Computed values

With DFT-HSE06, we obtain for Ca7Zr4TiO16 (Cm) a calculated band gap of 1.77 eV.
Calculations on orthorhombic Al1 Cu1 Mg14 O16 (#47) with DD-r²SCANH with spin-orbit coupling yield a calculated band gap of 4.50 eV.
Calculations on rhombohedral Sb with r²SCAN+rVV10 yield a calculated band gap of 0.00 eV. Experiment gives Sb (amorphous) a band gap of 0.1 eV.
With G0W0 with spin-orbit coupling, we obtain for tetragonal Ge1 Hg2 Se4 (#82) a calculated band gap of 1.23 eV. Measurements on Ge1 Hg2 Se4 (I-4) find an optical gap of 1.17 eV (at an unstated temperature, by diffuse reflectance).
Calculations on gamma-AgI with DFT-HSE06 yield a calculated band gap of 2.50 eV. In experiments on it, the band gap is 2.8 eV (zincblende).
With r²SCAN+rVV10, we obtain for monoclinic Bi3 La1 Te6 (#11) a calculated band gap of 0.89 eV.
Calculations on monoclinic Cs24 O24 Pr7 Y1 (#8) with r²SCAN0 (remark: 4f levels left out) yield a calculated band gap of 4.17 eV.
With DFT-HSE06, we obtain for monoclinic Ag1 Ba6 O2 (#15) a calculated band gap of 0.00 eV.
Calculations on triclinic Ag8 As7 B1 Se16 (#2) with r²SCANh yield a calculated band gap of 1.09 eV.
With DFT-HSE06, we obtain for monoclinic O13 V6 (#12) a calculated band gap of 0.00 eV. In the lab, O13 V6 (phase not stated) shows a band gap of 0.12 eV (100 K, insulating phase, approximate, angle-integrated photoemission gap, soft X-ray photoemission).
With DFT-HSE06, we obtain for trigonal F72 In11 Li1 P12 (#164) a calculated band gap of 5.68 eV.
With DD-r²SCANH with spin-orbit coupling, we obtain for tetragonal C1 N2 Zn1 (#122) a calculated band gap of 6.10 eV. In the lab, C1 N2 Zn1 (I-42d) shows a band gap of 4.32 eV (indirect gap).
With DFT-r2SCAN, we obtain for tetragonal Be4 Cd1 Pt5 (#123) a calculated band gap of 0.00 eV.
With an optimally tuned hybrid with spin-orbit coupling, we obtain for tetragonal Ag2 Hg1 S4 Si1 (#121) a calculated band gap of 1.83 eV.
Calculations on tetragonal Cd4 S3 Te1 (#121) with DD-r²SCANH with spin-orbit coupling yield a calculated band gap of 2.11 eV.
Calculations on KCdGeAs2 (P-1) with DFT-HSE06 yield a calculated band gap of 1.33 eV.
Calculations on triclinic As15 Be16 Bi1 P16 Si16 (#1) with r²SCANh yield a calculated band gap of 1.64 eV.
Calculations on NaNb3O8 (Pmmn) with DFT-HSE06 yield a calculated band gap of 4.22 eV.
Calculations on tetragonal Al2 As4 Cd1 Sn1 (#121) with HSE06+D3 yield a calculated band gap of 1.65 eV.
Calculations on tetragonal Cd2 K1 Sb2 (#129) with HSE06 with spin-orbit coupling yield a calculated band gap of 0.00 eV.
With r²SCAN+U, we obtain for monoclinic Mo1 O4 Sc1 (#13) a calculated band gap of 1.36 eV.
Calculations on tetragonal Al1 Ga3 P4 (#121) with r²SCAN+rVV10 yield a calculated band gap of 1.83 eV.
Calculations on trigonal Ga1 In1 Se1 Si1 Te1 (#156) with DFT-HSE06 yield a calculated band gap of 1.30 eV.
With G0W0 with spin-orbit coupling, we obtain for triclinic O6 Ti2 Zr1 (#1) a calculated band gap of 4.53 eV.
Calculations on orthorhombic Na1 Nd1 O6 Ti2 (#31) with HSE06+D3 (remark: 4f levels left out) yield a calculated band gap of 3.89 eV.
Calculations on rhombohedral Ag1 As1 S2 (#148) with DFT-HSE06 yield a calculated band gap of 2.17 eV. Experimentally, Ag1 As1 S2 (phase not stated) has a band gap of 2.11 eV (295 K, indirect, polarization parallel to crystal axis, indirect absorption edge).
With DFT-HSE06, we obtain for rhombohedral Ag2 Cl6 Sn1 (#148) a calculated band gap of 3.23 eV.
With DFT-r2SCAN, we obtain for monoclinic Ca1 Mg1 O7 Si2 Sr1 (#4) a calculated band gap of 5.25 eV.
Calculations on tetragonal Cd1 Hg1 S2 (#122) with DD-r²SCANH with spin-orbit coupling yield a calculated band gap of 1.40 eV.
Calculations on orthorhombic Sc₂W₃O₁₂ with DFT-HSE06 yield a calculated band gap of 5.77 eV.
Calculations on monoclinic Au1 I3 (#14) with DFT-HSE06 yield a calculated band gap of 0.83 eV.
With DFT-HSE06, we obtain for monoclinic In1 S4 Sc2 (#12) a calculated band gap of 2.62 eV.